DFT results

PET-MAD-S 1.6 (machine-learned potential) predicts that NiTi2 (space group Fm-3m) has a lowest q = 0 optical phonon frequency ν_opt (minus sign if imaginary) of 204.6 1/cm.
PBEsol gives LiI (space group P6₃mc) a lowest q = 0 optical phonon frequency ν_opt (minus sign if imaginary) of 27.66 1/cm, a mean clamped-ion dielectric constant of 3.289, a n_∞ (orientational average) of 1.814 and a birefringence Δn (n_e − n_o) of 0.014. Measurements on LiI (Fm-3m) find an electronic permittivity of 3.8 (tabulated). Measurements on LiI (NaCl type, Fm-3m) find a refractive index of 1.955 (at 589 nm, 291 K).
GFN1-xTB (tight binding) gives Sn₃Si₄Ge₇ (space group R3m) (R3m order with 29% unlike pairs) a lowest q = 0 optical phonon frequency ν_opt (minus sign if imaginary) of 24.40 1/cm.
PBE predicts that Zn₂AuPd₄Sc (space group R3̄m) has a lowest q = 0 optical phonon frequency ν_opt (minus sign if imaginary) of 59.21 1/cm.
PBEsol gives TaTiSi₂ (space group P6̄m2) a lowest q = 0 optical phonon frequency ν_opt (minus sign if imaginary) of 135.1 1/cm.
LDA gives Zn₂SeTe (space group P3m1) a lowest q = 0 optical phonon frequency ν_opt (minus sign if imaginary) of 45.36 1/cm.
PET-OMat-S+D3(BJ) (machine-learned potential) gives SnMg₂SiN₄ (space group I4̄) a lowest q = 0 optical phonon frequency ν_opt (minus sign if imaginary) of 222.3 1/cm.
r2SCAN gives GaSc₃N₄ (space group P4/mmm) (on the lattice of Sc3InN4) a lowest q = 0 optical phonon frequency ν_opt (minus sign if imaginary) of -141.6 1/cm.
PBE predicts that GaAlAsSb (space group Pmm2) has a lowest q = 0 optical phonon frequency ν_opt (minus sign if imaginary) of 66.42 1/cm.
LDA predicts that Al₂NiCo (space group P4/mmm) has a lowest q = 0 optical phonon frequency ν_opt (minus sign if imaginary) of 190.4 1/cm.
GFN1-xTB (tight binding) gives Sn₅Ge₄Pb (space group R3m) a lowest q = 0 optical phonon frequency ν_opt (minus sign if imaginary) of 21.31 1/cm.
SevenNet-l3i5 (machine-learned potential) predicts that NiCoFe (space group Pmm2) has a lowest q = 0 optical phonon frequency ν_opt (minus sign if imaginary) of 77.74 1/cm.
PET-MAD-S 1.6 (machine-learned potential) gives NbTaGe₄ (space group F222) a lowest q = 0 optical phonon frequency ν_opt (minus sign if imaginary) of 100.1 1/cm.
PBE predicts that rutile HfO₂ has a lowest q = 0 optical phonon frequency ν_opt (minus sign if imaginary) of 94.04 1/cm and a mean clamped-ion dielectric constant of 4.644. Experiment gives HfO2 (phase not stated) an electronic permittivity of 4 (refractive index squared).
PBE+D3(BJ) predicts that Cd₃ZnSe₄ (space group I4̄2m) (-0.8% uniaxial strain along [110]) has a lowest q = 0 optical phonon frequency ν_opt (minus sign if imaginary) of 30.09 1/cm.
PBEsol gives In₃Mg (space group Pm3̄m) a lowest q = 0 optical phonon frequency ν_opt (minus sign if imaginary) of 65.79 1/cm.
rev-vdW-DF2 predicts that MoSeTe (space group P-6m2) has a lowest q = 0 optical phonon frequency ν_opt (minus sign if imaginary) of 26.53 1/cm.
r2SCAN predicts that GeSi₅ (space group P3m1) (at 3 GPa) has a lowest q = 0 optical phonon frequency ν_opt (minus sign if imaginary) of 87.50 1/cm.
PBEsol predicts that half-Heusler BiPtY has a lowest q = 0 optical phonon frequency ν_opt (minus sign if imaginary) of 116.5 1/cm.
r2SCAN+rVV10 gives 1T-HfSe₂ a lowest q = 0 optical phonon frequency ν_opt (minus sign if imaginary) of 104.2 1/cm.
MACE-MPA-0 (machine-learned potential) gives Nb₂SrLi₂S₇ (space group I4/mmm) a lowest q = 0 optical phonon frequency ν_opt (minus sign if imaginary) of -138.4 1/cm.
PET-OMAD-S (machine-learned potential) predicts that NbSiAs (space group P4/nmm) has a lowest q = 0 optical phonon frequency ν_opt (minus sign if imaginary) of 115.9 1/cm.
PBE predicts that HfWO5 (space group I4mm) has a lowest q = 0 optical phonon frequency ν_opt (minus sign if imaginary) of -165.5 1/cm.
PBE gives HgCu₃C (space group Pm3̄m) (-2.4% biaxial strain in the (001) plane) a lowest q = 0 optical phonon frequency ν_opt (minus sign if imaginary) of 81.41 1/cm.
PET-OMat-S (machine-learned potential) predicts that NiPdPtCo (space group Pmmm) has a lowest q = 0 optical phonon frequency ν_opt (minus sign if imaginary) of 114.2 1/cm.
PBEsol predicts that tetragonal ZrO₂ has a lowest q = 0 optical phonon frequency ν_opt (minus sign if imaginary) of 118.0 1/cm.
rev-vdW-DF2 gives SnZnO₂ (space group P4mm) (at 4 GPa) a lowest q = 0 optical phonon frequency ν_opt (minus sign if imaginary) of 147.2 1/cm.
r2SCAN+D3(BJ) predicts that SiH (space group P-3m1) (-3% biaxial strain in the (0001) plane, other dimensions held) has a lowest q = 0 optical phonon frequency ν_opt (minus sign if imaginary) of 421.6 1/cm.
PET-OMAD-S (machine-learned potential) gives Ga₂InP₃ (space group P3m1) (-1.2% biaxial strain in the (11-20) plane) a lowest q = 0 optical phonon frequency ν_opt (minus sign if imaginary) of 48.09 1/cm.
PBE gives an ultrathin sheet of Sb₂SeTe₂ (-1% biaxial strain in its plane) a lowest q = 0 optical phonon frequency ν_opt (minus sign if imaginary) of 47.03 1/cm.
PET-OMat-S (machine-learned potential) predicts that CoFe₃B₂ (space group Fmm2) has a lowest q = 0 optical phonon frequency ν_opt (minus sign if imaginary) of 136.1 1/cm.
LDA predicts that B₂PN (space group P4̄m2) has a lowest q = 0 optical phonon frequency ν_opt (minus sign if imaginary) of 407.4 1/cm.